1. TaVS₅ in No. 107: PBEsol formation energy per atom -0.41 eV/atom
2. zincblende vanadium mononitride: r2SCAN (remark: not the ground state; doubtful: it includes the strain energy of another functional's geometry) energy per atom referenced to the WC-type structure 299.5 meV atom⁻¹
3. Ca2ZrGeO6 in Amm2: optB86b-vdW hole effective mass (harmonic mean over directions) 1.678 m_e
4. güggenite (MgCu₂O₃), (001)-plane biaxial strain: +3%: CHGNet 0.3.0 (machine-learned potential) volume per atom 10.7 Å³ per atom [observed: unstrained MgCu2O3 (Pmmn): volume 9.94 Å³/atom (diffraction)]
5. magnesium diselenite (MgSe₂O₅) in No. 15, -2.4% axial strain in the [001] direction: PBEsol volume per atom 13.0 Å³ per atom
6. PdPtSi2 in Pmn21, +1% biaxial strain in the (001) plane: PBE density of electronic states g(E) within roughly 0.2 eV on either side of the Fermi level 0.262 states/eV per atom, strain-induced change in total energy 1.918 meV atom⁻¹, ⟨σ∥⟩ (tension positive) 2.178 GPa
7. TmDyFe₆ in No. 194: PBE lattice parameter a 5.762 Å, c 8.624 Å
8. tin(IV) selenide (SnSe₂), 2D slab, in-plane strain: +3%, biaxial: r2SCAN VBM depth below vacuum 6.61 eV
9. InGaSeTe in R3m, +2.4% biaxial strain in the (0001) plane, other dimensions held: HSE06@PBE (remark: doubtful: the gap is so narrow that the bands may be crossed or inverted) calculated band gap Eg 0.09 eV
10. GeSi₂O₆ in No. 5, (010)-plane biaxial strain: +1.5%: PBE strain-induced change in total energy 1.679 meV atom⁻¹, ⟨σ∥⟩ (tension positive) 1.514 GPa
11. GaB₃N₂P₂ in No. 187: r²SCAN+rVV10 (remark: doubtful: it includes the strain energy of another functional's geometry) formation energy per atom 0.06 eV/atom
12. θ-Al2O3 in C2/m, +1.12% shear strain between [001] and [010]: MACE-MPA-0 (machine-learned potential) strain-induced change in total energy 0.248 meV atom⁻¹, shearing stress 0.731 GPa
13. CdHg₅S₆ in No. 5: r²SCAN+D4 (remark: doubtful: it includes the strain energy of another functional's geometry) formation energy per atom -0.32 eV/atom
14. Sc₆Ni₇Al₁₆ in No. 225: PBE net magnetic moment μ 0.00 Bohr magnetons per atom
15. LaVZn₂ in No. 123: PBE (remark: not the ground state) net magnetic moment μ 0.51 Bohr magnetons per atom
16. PbGa₂O₄ in No. 9, (001)-plane biaxial strain: +1.5%: PBE lattice parameter a 5.423 Å, cell parameter along the b axis 9.673 Å, c 8.649 Å, density 6.013 g/cm^3, nearest-neighbor distance averaged over all atoms 1.931 Å, shortest center-to-vertex distance in the Pb coordination polyhedron 2.305 Å
17. B20 ruthenium monosilicide: PBE0@PBE (remark: doubtful: the step to a band edge, which was taken from another method's bands, may not hold here) calculated band gap Eg 0.86 eV [observed: band gap 0.26 eV (electrical transport)]
18. beta-FeP4 in C2/c: PBEsol volume per atom 14.2 Å³ per atom [observed: volume 14.55 Å³/atom (diffraction)]
19. Sb₂Ge₃O₉, 2D slab, ΔL/L0 = +1.5% along the in-plane direction orthogonal to a shortest lattice vector, other dimensions clamped: PBE0@PBE calculated lowest direct band-gap energy E_dir 6.375 eV
20. CuCo₆Ni in No. 6: PET-OMat-S (machine-learned potential) formation energy per atom 0.06 eV/atom
21. TiNbCo₄ in No. 216, (111)-plane biaxial strain: +1.2%: LDA net magnetic moment μ 0.00 Bohr magnetons per atom
22. Hf₅CN₄ in No. 87: PET-OMat-S (machine-learned potential) volume per atom 11.9 Å³ per atom
23. GeMoAs₂F₄ in No. 38: PBE+D2 (remark: doubtful: it includes the strain energy of another functional's geometry) formation energy per atom -1.12 eV/atom
24. LaPtInSi2 in Pmm2, +2% uniaxial strain along [100]: PBE lattice parameter a 4.462 Å, cell parameter along the b axis 4.494 Å, c 10.33 Å, density 8.097 g/cm^3, nearest-neighbor distance averaged over all atoms 2.673 Å, shortest center-to-vertex distance in the Si coordination polyhedron 2.430 Å
25. scandium orthoaluminate (ScAlO₃) in No. 12, (001)-plane biaxial strain: -0.75%: PBE (remark: doubtful) CBM effective mass 1.41 m_e
26. CoSi in P63/mmc: PET-OMat-S (machine-learned potential) volume per atom 14.9 Å³ per atom
27. WMoSe₄, 2D slab: PBE hole effective mass (harmonic mean over directions) 0.536 m_e
28. BeCd₂ZnSe₄ in No. 6, (100) plane strained biaxially by +1.5%, remaining dimensions unchanged: PBE+D3 CBM effective mass 0.10 m_e
29. VPt₃Se₈ in No. 164, +2% axial strain in the [11̄00] direction: LDA density of electronic states g(E) within roughly 0.4 eV on either side of the Fermi level 0.415 states/eV per atom, spin polarization P close to the Fermi level 36.57 %, maximum site-projected spin moment 1.438 μB
30. Fe₃PtPd₄Ni₄ in No. 25: EAM (force field) volume per atom 12.7 Å³ per atom
31. TiNbV₂N₄ in No. 156: PET-OMat-S (machine-learned potential) volume per atom 11.2 Å³ per atom
32. GeAsSe, 2D slab, ΔL/L0 = +2% along the in-plane direction orthogonal to a shortest lattice vector, other dimensions clamped: SevenNet-l3i5 (machine-learned potential) strain-induced change in total energy 1.374 meV atom⁻¹, in-plane uniaxial stress (+ tensile, − compressive) 0.494 N/m